Simulation summary

PBE0@PBE gives Li5PS4Cl2 [#38] a calculated band gap of 4.6 eV.
HSE06@PBE gives Al3P2As [#119] (at the lattice parameters of Ga3P2As) a calculated band gap of 2.1 eV.
GW (G₀W₀@PBE) gives rock-salt BaTe [Fm-3m] (+2.4% uniaxial strain along [001]) a calculated band gap of 2.7 eV.
DFT-PBEsol predicts that CdZn3O4 [P3m1] (remark: doubtful: the gap is so narrow that the bands may be crossed or inverted) has a calculated band gap of 0.1 eV. Experimentally, CdZn3O4 (alloy, P63mc) has a band gap of 2.46 eV (film, near-band-edge luminescence).
DFT (r2SCAN) gives BaMnSO2 [P4/mmm] a calculated band gap of 0.0 eV.
DFT (r2SCAN) gives FeTe2 [#164] a calculated band gap of 0.0 eV. In the lab, FeTe2 (marcasite, Pnnm) shows a band gap of 0.92 eV (polycrystal, thermal gap, from data above 600 K).
DFT-PBE gives RbNaH2O2 [#6] (biaxially strained by +3% in the (001) plane) a calculated band gap of 2.5 eV.
DFT-PBEsol predicts that cubic BaSnO3 (relaxed from P4mm) has a calculated band gap of 0.7 eV. As measured, it has a band gap of 2.99 eV (cubic perovskite, single crystal, 300 K, optical absorption).
HSE06@PBE predicts that Mg2CdZnO4 [#6] (biaxially strained by -0.8% in the (001) plane) has a calculated band gap of 2.8 eV.
DFT-PBEsol gives a two-dimensional (2D) nanosheet of WMoTe4 (in-plane εxx = εyy = +2.4%) a calculated band gap of 0.0 eV.
RPBE predicts that Pt2PdNiGe4 [Pm] (at 1.5 GPa) has a calculated band gap of 0.0 eV.
DFT-PBEsol predicts that AlB2-type ZrB2 [P6/mmm] (-3.6% biaxial strain in the (0001) plane, other dimensions held) has a calculated band gap of 0.0 eV.
DFT-PBE gives perovskite KZnF3 [Pm-3m] a calculated band gap of 3.6 eV.
DFT (r2SCAN) predicts that Pb3Ge3Si4 [#44] has a calculated band gap of 0.0 eV.
DFT (LDA) predicts that SnBi4Te7 [P-3m1] (+3.6% biaxial strain in the (0001) plane) (remark: doubtful: the gap is so narrow that the bands may be crossed or inverted) has a calculated band gap of 0.1 eV.
DFT (LDA) predicts that WMo3Se3S3Te2 [Pm] has a calculated band gap of 0.6 eV.
HSE06@PBE gives Pb2SiSe4 [#14] (biaxially strained by +1.5% in the (001) plane) a calculated band gap of 2.2 eV.
r²SCANh predicts that Sc2InAlO6 [#146] has a calculated band gap of 5.3 eV.
hybrid DFT (HSE06) predicts that Au2BiScO4 [#164] (biaxially strained by -0.75% in the (0001) plane) has a calculated band gap of 2.3 eV.
hybrid DFT (HSE06) gives GaB3N2P2 [Pmm2] a calculated band gap of 1.2 eV.
HSE06@PBE predicts that a sheet of W3S5Se (+2.25% uniaxial strain along a shortest lattice vector, other dimensions held) has a calculated band gap of 2.1 eV.
DFT (LDA) predicts that Na2CdSnSe4 [#12] has a calculated band gap of 0.0 eV.
DFT (LDA) gives TiReGe [#189] a calculated band gap of 0.0 eV.
GW (G₀W₀@PBE) predicts that InAlP2 [#115] (+1% axial strain in the [110] direction) has a calculated band gap of 2.2 eV. Experimentally, In0.5Al0.5P (zincblende random alloy, F-43m) has a smallest direct gap of 2.6 eV (film, low-temperature optical absorption).